{"compound": "TaNb3Se8", "space_group": "P2/m, #10", "method": "PBE+D3(BJ)", "formation enthalpy [eV atom⁻¹]": -0.81}
{"compound": "In2GaYN4", "space_group": "Pm, #6", "system": "[001] axis strained uniaxially by +1%", "method": "TASK", "electron effective mass [mₑ]": 0.17}
{"compound": "CuAu-ordered InGaSb2", "space_group": "P-4m2, #115", "system": "-1% isotropic strain within the (001) plane", "method": "GGA-PBEsol", "min. optical phonon freq. at Γ (imag. as negative) [cm⁻¹]": 40.43}
{"compound": "LuNbO4", "space_group": "P-4m2", "method": "GGA-PBE", "min. optical phonon freq. at Γ (imag. as negative) [cm⁻¹]": -185.1}
{"compound": "NaCuO", "space_group": "I4/mmm, #139", "method": "r²SCAN", "electron effective mass [mₑ]": 0.65}
{"compound": "orthorhombic perovskite barium titanate", "system": "[100] axis strained uniaxially by +3%", "method": "GGA-PBE", "min. optical phonon freq. at Γ (imag. as negative) [cm⁻¹]": -239.8, "mean electronic dielectric constant ε∞": 5.854, "polarization-averaged long-wavelength refractive index": 2.420, "experimental value": "unstrained BaTiO3 (P4mm): electronic permittivity 5.76 (square of refractive index); unstrained BaTiO3 (orthorhombic, Amm2): refractive index 2.395 (at 589 nm, least principal value)"}
{"compound": "TiW", "space_group": "P3m1, #156", "method": "r²SCAN", "average volume per atom [Å^3/atom]": 16.7}
{"compound": "Mg2CdZnO4", "space_group": "P4/mmm, #123", "system": "+2% isotropic strain within the (110) plane", "method": "GGA-PBEsol", "min. optical phonon freq. at Γ (imag. as negative) [cm⁻¹]": 84.20}
{"compound": "Hf2S3Se", "space_group": "P3m1, #156", "system": "under an applied pressure of 2 GPa", "method": "PBE+D3(BJ)", "hole conductivity effective mass (directional harmonic mean) [mₑ]": 0.288}
{"compound": "In2PbP2", "space_group": "Cmcm, #63", "system": "with the lattice vectors of Au2PbP2", "method": "GGA-PBEsol", "remark": "doubtful", "density of states within about 0.2 eV of the Fermi energy [states/eV per atom]": 0.367}
{"compound": "RuIrSi4", "space_group": "P4/mmm, #123", "method": "AM05", "formation enthalpy [eV atom⁻¹]": -0.44}
{"compound": "Ga4AlP5", "space_group": "R3m, #160", "method": "r2SCAN+rVV10", "electron effective mass [mₑ]": 0.35}
{"compound": "VHfS4", "space_group": "P2/m, #10", "method": "PBE+D3(BJ)", "average volume per atom [Å^3/atom]": 18.8}
{"compound": "Li2TaNbS6", "space_group": "R3, #146", "system": "+2% biaxial strain in (0001), no Poisson relaxation", "method": "HSE06@PBE", "calculated min. direct gap [eV]": 1.970}
{"compound": "α-Ta2C", "space_group": "P-3m1", "method": "GGA-PBEsol", "average volume per atom [Å^3/atom]": 13.6, "experimental value": "volume 13.77 Å³/atom (293 K, diffraction)"}
{"compound": "RbYOS", "space_group": "Pmm2, #25", "method": "GGA-PBE", "calculated band-gap energy [eV]": 1.54}